First-principles data

[DFT-HSE06] GeSb₂Te₄ [#160], isolated sheet, 1 layer: calculated Eg = 0.60 eV
[PBE+D3(BJ)] ZnMg₂O₃ [#12], (0 1 0) surface plane, 4.5 Å film: ionization potential = 4.96 eV
[DFT-HSE06] B1 PbS: calculated Eg = 0.92 eV; vs observed: band gap = 0.41 eV (bulk)
[DFT-r2SCAN] SnSi₁₁ [#156], phosphorus substituting for silicon (site 7 of 11), 1 in 44: substitution energy = 0.30 eV
[rev-vdW-DF2] ordered GeS₀.₅Se₀.₅ [#26], isolated sheet, 3 layers: cleavage energy Ecl = 0.48 J/m^2
[DFT-PBEsol] B2 CoAl [Pm-3m], (110) surface, 12.1 Å film (remark: doubtful: it includes the strain energy of another functional's geometry): surface energy γ = 2.42 J/m^2
[LAK] ZrTiC2 [R-3m]: DOS within ~0.4 eV of EF = 0.134 states/eV per atom
[HSE06+D3(BJ)] ordered Cs₀.₅Rb₀.₅Cl₀.₇₅Br₀.₂₅ [#25], neutral vacancy on the cesium sublattice (site 2 of 2), under +0.8% of biaxial strain in the (100) plane ({110} on the underlying tetragonal axes), 32-atom cell: calculated largest spacing between adjacent energy levels near the Fermi level = 5.496 eV, calculated highest occupied to lowest unoccupied eigenvalue gap = 0.201 eV, total spin moment ms of the cell = 1 Bohr magnetons, maximum atom-resolved spin moment = 0.113 Bohr magnetons
[DFT-r2SCAN] SnSi4C5 [I-4m2], N substituting for C (site 3 of 3), 1 in 25: cell parameter a = 3.161 Å, cell length c = 22.58 Å, average distance from the impurity site to the 4 nearest atoms = 1.935 Å, volume change per atom = -0.505 %
[HSE06@PBE] Janus SnSSe, isolated sheet, 1 layer (remark: doubtful): conduction band minimum below the vacuum level = 4.83 eV
[PBE+D3(BJ)] As₂Se₃ [#12]: cell parameter a = 13.21 Å, b lattice parameter = 3.747 Å, cell length c = 9.258 Å, volumetric mass density = 5.639 g/cc, average nearest-neighbor distance = 2.537 Å, angle β between the conventional lattice vectors a and c = 96.08 deg; vs observed: a = 13.37, b = 3.73, c = 9.31 Å (powder, diffraction, on the paper's own axes); As2Se3 (monoclinic, P21/c): density = 4.85 g/cm³ (single crystal, 293 K)
[SevenNet-l3i5 (machine-learned potential)] ordered Na₀.₅Li₀.₅Ta₀.₅Nb₀.₅O₃ [#146]: single-crystal elastic constant C44 = 35.86 GPa, highest zone-center phonon frequency of the computed cell = 886.0 cm⁻¹, ΔE_mix vs. R3 Li₂TaNbO₆ and R3 Na₂TaNbO₆ = 14.10 meV/atom, isotropic Poisson ratio (VRH) = 0.274, speed of sound (longitudinal, polycrystalline) = 5.206 km/s, speed of sound (shear waves, polycrystal) = 2.904 km/s